DFT results

scheelite LuNbO₄, -0.5% (001) biaxial strain
functional: PET-MAD-S 1.6 (machine-learned potential)
volume: 12 Å^3/atom

Ba1 Na4 P2 (R3̄m)
functional: r²SCAN
volume: 25 Å^3/atom

Al1 Au2 Zr1 (Fm3̄m)
functional: GGA-PBEsol
volume: 18 Å^3/atom

Al1 O4 P1 (Cmmm)
functional: HSE
volume: 8 Å^3/atom
expt.: Al1 O4 P1 (P3121): volume = 12.86 Å³/atom (diffraction)

As1 Sc2 Se1 (Pmmn)
functional: PET-OMAD-S (machine-learned potential)
volume: 20 Å^3/atom

ordered AgGaTe₀.₅Se₁.₅ (C2)
functional: HSE
volume: 27 Å^3/atom

C1 Ge4 Sn1 (I4̄m2)
functional: PET-OMAD-S (machine-learned potential)
volume: 20 Å^3/atom

Al4 Nb1 Ti3 (Pm)
functional: HSE12+SOC
volume: 16 Å^3/atom

C1 Ge1 Si6 (R3m), +0.8% strain applied along the [11̄00] axis
functional: LDA
volume: 18 Å^3/atom

B1 Ga1 Li2 S4 (I4̄)
functional: optB86b-vdW
volume: 17 Å^3/atom

F4 La1 Te4 Y3 (P2/m)
functional: HSE
volume: 25 Å^3/atom

As3 Ga5 In2 N4 (Cm)
functional: OFR2
volume: 17 Å^3/atom

Al6 Cu2 Pt3 Rh1 (I4mm), +2% (001) biaxial strain
functional: HSE
volume: 14 Å^3/atom

Se3 Zr1 (P2₁/m), -2% strain applied along the [010] axis
functional: r2SCAN+D3(BJ)
volume: 24 Å^3/atom
expt.: unstrained Se3 Zr1 (P21/m): volume = 23.89 Å³/atom (diffraction)

Mg2SSe (R-3m), -0.5% biaxial strain in the (0001) plane
functional: PET-OMAD-S+D3(BJ) (machine-learned potential)
volume: 18 Å^3/atom

Ge4 Ta1 V4 W3 (I4mm)
functional: r²SCAN
volume: 15 Å^3/atom

B1 Ga1 P2 (Pmc2₁)
functional: MS1
volume: 16 Å^3/atom

K2ZrF6 (P-31m)
functional: r²SCAN
volume: 18 Å^3/atom
expt.: K2ZrF6 (Cmcm): volume = 14.46 Å³/atom (diffraction)

F2 K1 Tl1 (R3̄m)
functional: LDA
volume: 18 Å^3/atom

As1 B3 In1 P3 (P3m1)
functional: r²SCAN
volume: 16 Å^3/atom

Pd3 Zn1 (R3̄m)
functional: AM05
volume: 14 Å^3/atom

Al2Ge2O7 (C2/m)
functional: r2SCAN+D3(BJ)
volume: 11 Å^3/atom
expt.: Al2Ge2O7 (C2/c): volume = 11.39 Å³/atom (diffraction)

In1 Si1 Te4 Tl1 Zn1 (I222), +0.5% strain applied along the [100] axis
functional: HSE
volume: 31 Å^3/atom

InAl3As2P2 (P3m1)
functional: rMS-RPBEl
volume: 23 Å^3/atom